We ran r2SCAN+SOC on Ta8Ru3Cu (P4/mmm) and found that its density of states N(E) averaged over approximately EF ± 0.4 eV is 0.733 states/eV per atom. We ran PBEsol on Hf2NbNi4Ge4 (Immm) and found that its density of states N(E) averaged over approximately EF ± 0.4 eV is 0.500 states/eV per atom, its G_VRH is 88.58 GPa, its modulus of elasticity (Hill average) is 228.9 GPa, its Hill-averaged Poisson ratio is 0.292, its longitudinal sound velocity vl (polycrystalline) is 5.402 km s⁻¹ and its vt (polycrystal) is 2.928 km s⁻¹. When AuSbAs (P2_13) (on the lattice of AuBiAs) is calculated with WC, the density of states N(E) averaged over approximately EF ± 0.4 eV is 0.428 states/eV per atom. When Fe7Co5PtNi (P4mm) (at 20 GPa) is calculated with OFR2, the density of states N(E) averaged over approximately EF ± 0.4 eV is 0.812 states/eV per atom, the degree of spin polarisation around EF is -63.82 % and the highest spin moment of any atom is 2.828 Bohr magnetons. When CdSb2 (Pa-3) is calculated with TPSS, the density of states N(E) averaged over approximately EF ± 0.4 eV is 0.612 states/eV per atom and the energy per atom referenced to the I4122 structure is 150.1 meV per atom. When Nb6Pt7 (R-3m) is calculated with r2SCAN, the density of states N(E) averaged over approximately EF ± 0.4 eV is 0.829 states/eV per atom. We ran r2SCAN on YSc5SiSe3S2 (Cm) and found that its density of states N(E) averaged over approximately EF ± 0.4 eV is 0.440 states/eV per atom. When Zr2Pt2Se7Te (P3m1) is calculated with rMS-RPBEl, the density of states N(E) averaged over approximately EF ± 0.4 eV is 0.198 states/eV per atom. We ran r2SCAN on TaMoNiAl9 (R3) (at 20 GPa) and found that its density of states N(E) averaged over approximately EF ± 0.4 eV is 0.392 states/eV per atom. We ran r2SCAN on Ba3V2O7 (I4/mmm) (spins ferromagnetic) and found that its density of states N(E) averaged over approximately EF ± 0.4 eV is 0.320 states/eV per atom, its degree of spin polarisation around EF is 97.92 % and its highest spin moment of any atom is 1.040 Bohr magnetons. When YNi4B (P6/mmm) (+1% biaxial strain in the (0001) plane) is calculated with PBEsol, the density of states N(E) averaged over approximately EF ± 0.4 eV is 0.593 states/eV per atom, the energy relative to the unstrained structure is 2.179 meV per atom and the mean in-plane stress (negative in compression) is 3.043 GPa. We ran PBEsol+SOC on YbFe2Ge2 (I4/mmm) (spins alternating (001) planes) (remark: doubtful) and found that its density of states N(E) averaged over approximately EF ± 0.4 eV is 0.832 states/eV per atom. When HfZrTa4Mo2C6 (Pm) (+1.5% biaxial strain in the (010) plane) is calculated with r2SCAN+SOC, the density of states N(E) averaged over approximately EF ± 0.4 eV is 0.268 states/eV per atom. When CrZr2NbN4 (I-4m2) (spins ferromagnetic) is calculated with PBEsol, the density of states N(E) averaged over approximately EF ± 0.4 eV is 0.427 states/eV per atom, the degree of spin polarisation around EF is 17.92 % and the highest spin moment of any atom is 2.663 Bohr magnetons. We ran LDA (VWN) on Hf2Ti6SiGe3 (C2) and found that its density of states N(E) averaged over approximately EF ± 0.4 eV is 0.655 states/eV per atom. We ran r2SCAN on Ca3Ni8Ga (R3m) (at 5 GPa) and found that its density of states N(E) averaged over approximately EF ± 0.4 eV is 0.714 states/eV per atom. We ran OFR2 on Ti4RuNiAl6 (Imm2) and found that its density of states N(E) averaged over approximately EF ± 0.4 eV is 0.674 states/eV per atom. When V2TiMoS8 (Pmm2) is calculated with rVV10, the density of states N(E) averaged over approximately EF ± 0.4 eV is 0.520 states/eV per atom, the degree of spin polarisation around EF is 21.54 %, the G_VRH is 25.27 GPa, the modulus of elasticity (Hill average) is 65.33 GPa, the highest spin moment of any atom is 0.780 Bohr magnetons and the Hill-averaged Poisson ratio is 0.293. When Zr6FeCd5 (Immm) (at 6 GPa) is calculated with r2SCAN+SOC, the density of states N(E) averaged over approximately EF ± 0.4 eV is 0.643 states/eV per atom. We ran PBEsol on BaAuSn (Pnma) and found that its density of states N(E) averaged over approximately EF ± 0.4 eV is 0.577 states/eV per atom, its G_VRH is 22.19 GPa, its modulus of elasticity (Hill average) is 58.17 GPa, its energy per atom referenced to the P-6m2 structure is -14.74 meV per atom, its Hill-averaged Poisson ratio is 0.310 and its longitudinal sound velocity vl (polycrystalline) is 2.976 km s⁻¹. We ran PBEsol on Nb3W4Mo (I4/mmm) (I4/mmm order with 50% unlike pairs) and found that its density of states N(E) averaged over approximately EF ± 0.4 eV is 0.517 states/eV per atom and its energy relative to the P4/mmm ordering is -1.877 meV per atom. We ran rVV10+SOC on TaPt3S3Se5 (P3m1) and found that its density of states N(E) averaged over approximately EF ± 0.4 eV is 0.350 states/eV per atom. We ran LDA on PdF2-type cobalt fluoride (spins tetrahedral) and found that its density of states N(E) averaged over approximately EF ± 0.4 eV is 1.313 states/eV per atom, its highest spin moment of any atom is 2.452 Bohr magnetons and its ΔE with respect to the parallel-spin start is 45.50 meV per Co atom. In experiments on CoF2 (rutile, P42/mnm), the ordered moment is 2.57 μB (powder, for Co, neutron diffraction). We ran rev-vdW-DF2 on Ti2SnPtS8 (P2/m) and found that its density of states N(E) averaged over approximately EF ± 0.4 eV is 0.248 states/eV per atom. We ran r2SCAN on Mg8Cu5AuGe2 (C2/m) (at 4 GPa) and found that its density of states N(E) averaged over approximately EF ± 0.4 eV is 0.259 states/eV per atom. When Co5Pd2Ni5 (C2/m) (-3% biaxial strain in the (010) plane, other dimensions held) is calculated with PBEsol, the density of states N(E) averaged over approximately EF ± 0.4 eV is 1.104 states/eV per atom, the degree of spin polarisation around EF is -61.63 %, the highest spin moment of any atom is 1.691 Bohr magnetons, the energy relative to the unstrained structure is 34.35 meV per atom and the mean in-plane stress (negative in compression) is -17.66 GPa. When InPbBi (Pnma) is calculated with HSE06 (remark: doubtful), the density of states N(E) averaged over approximately EF ± 0.4 eV is 0.433 states/eV per atom. We ran BEEF-vdW on LaTa2Fe3 (P4/mmm) (spins ferromagnetic) and found that its density of states N(E) averaged over approximately EF ± 0.4 eV is 0.852 states/eV per atom and its highest spin moment of any atom is 0.000 Bohr magnetons. When ZrAu2 (Cmmm) is calculated with HSE06, the density of states N(E) averaged over approximately EF ± 0.4 eV is 0.471 states/eV per atom. We ran PBEsol on bismuth monotelluride (BiTe) (P6_3/mmc) and found that its density of states N(E) averaged over approximately EF ± 0.4 eV is 0.551 states/eV per atom and its ΔE relative to the B1 phase is 43.13 meV per atom. When ZrCo6Pb4Si2 (P-6m2) is calculated with PBEsol, the density of states N(E) averaged over approximately EF ± 0.4 eV is 0.962 states/eV per atom. We ran HSE06 on Ti6Nb3FeRu2 (Cmmm) (-1.5% uniaxial strain along [100]) and found that its density of states N(E) averaged over approximately EF ± 0.4 eV is 0.572 states/eV per atom, its energy relative to the unstrained structure is 1.159 meV per atom and its uniaxial stress (tension positive) is -2.095 GPa.